U2Ni21B6 (Fm-3m): theory against experiment

### Volume
| source | value | notes |
|---|---|---|
| r2SCAN | 10.12 Å³/atom | calculated |
| measured | 10.40 Å³/atom | diffraction |